Computed values

crystal  symmetry  case  observed  theory  remark  result
SiH₃Cl  #36  at a pressure of 4 GPa  -  HSE06+D3  without LO-TO splitting  highest zone-center phonon frequency 2370 cm⁻¹
SrAgBi  #109  at a pressure of 2 GPa  -  r2SCAN  -  change in volume -4.343 %
inverse Heusler Fe₂CoSi  #216  -  saturation moment per atom = 1.22 μB (polycrystal, 5 K, SQUID magnetometry at 5 T)  SCAN+rVV10  -  net magnetic moment 1.25 μB per atom
MgYPd₄  #216  -  -  PET-OMat-S (machine-learned potential)  -  formation energy -0.71 eV per atom
Ag₂PbO₂  #15  -1.2% (010) biaxial strain  -  DD-PBE0  -  calculated band gap 2.18 eV
SiGeO₄  #30  -  -  r2SCAN+D3(BJ)-ATM  -  highest zone-centre vibration of the computed cell 883.8 cm⁻¹; energy of mixing from GeO2 and SiO2 in the Pbcn structure 20.69 meV/atom
Zr₂Si₂TeSe  #99  -  -  r2SCAN  -  formation energy -1.05 eV per atom
BaAgSn  #194  -  -  HSE06  -  elastic constant C33 44.66 GPa; elastic constant C44 17.52 GPa; Poisson's ratio (Hill average) 0.357; longitudinal speed of sound in a polycrystal 2.932 km/s; transverse speed of sound in a polycrystal 1.381 km/s; elastic Debye temperature 143.6 K
Mg2PbGeP4  I-4  -  -  BLYP  -  hole mass (harmonic mean over directions) 0.185 m_e
Sr₅Ca₃Ru₂N₈  #1  -  -  LDA  doubtful: it includes the strain energy of another functional's geometry  energy of mixing from Ca4RuN4 and Sr4RuN4 in the P-1 structure 2.891 meV/atom
xenotime-type LuPO₄  -  at a pressure of 6 GPa  LuPO4 (I41/amd) at ambient pressure: highest zone-centre phonon = 1069 cm⁻¹ (single crystal, polarized micro-Raman at room temperature)  PBEsol  without LO-TO splitting  highest zone-center phonon frequency 1081 cm⁻¹
WMoRuNi  Pmmm  -  -  HSE06  -  formation energy 0.04 eV per atom
FrCsAgScCl₆  #216  -  -  PBEsol+SOC  -  hole mass (harmonic mean over directions) 0.870 m_e; shear modulus (Hill average) 11.25 GPa; Young's modulus (Hill average) 30.21 GPa; elastic constant C11 45.70 GPa; elastic constant C12 24.99 GPa
InGa3BSb5  R3m  -  -  BLYP  -  formation energy 0.02 eV per atom
InGa₂BAs₄  #8  -  -  MS1  -  volume 21.8 Å³ per atom
Ce2Co2Si3Ge3  C2  -  -  LDA  -  volume 16.3 Å³ per atom
GaAl₃N₃P  #38  at a pressure of 10 GPa  -  PBEsol  -  volume 12.0 Å³ per atom
NaCdAs  #187  -  -  LDA  -  formation energy -0.24 eV per atom
MgV₂Rh₃  #123  cell parameters taken from MgTi₂Rh₃  -  r2SCAN  -  resistivity times mean free path, ρλ (mean over directions) 16.13 10⁻¹⁶ Ω m²; resistivity times mean free path, ρλ (in the basal plane) 12.28 10⁻¹⁶ Ω m²; resistivity times mean free path, ρλ (along c) 43.33 10⁻¹⁶ Ω m²
CaZn₃SeTe₃  #160  at a pressure of 4 GPa  -  DD-RSH-CAM  -  calculated band gap 3.04 eV
CdGa2SiAs4  I-42m  -  -  PBE0-1/3  -  calculated smallest direct gap 2.374 eV
BaAgZnAl₂  #44  -  -  PBEsol  -  formation energy -0.21 eV per atom
Ti₄FeNi  #123  -  -  HSE12  -  lowest optical phonon at the zone centre (negative if imaginary) 110.3 cm⁻¹
RuPtO₄  #65  -  -  PBEsol  -  density of states within about 0.2 eV of the Fermi level 0.631 states/eV per atom